How well do first-principles methods describe rhodonite (MnSiO3) (P-1)?

Volume: calculated: r2SCAN+U 11.65 Å³/atom | expt.: 11.50 Å³/atom (diffraction); 11.60 Å³/atom (diffraction)
Density: calculated: r2SCAN+U 3.74 g/cm³ | expt.: 3.6 g/cm³ (rhodonite, specific gravity, natural gem mineral)
Static dielectric constant: calculated: r2SCAN+U, with HSE06's ε∞ 9; r2SCAN+U and HSE06 9.02 | expt.: 7.1 (rhodonite)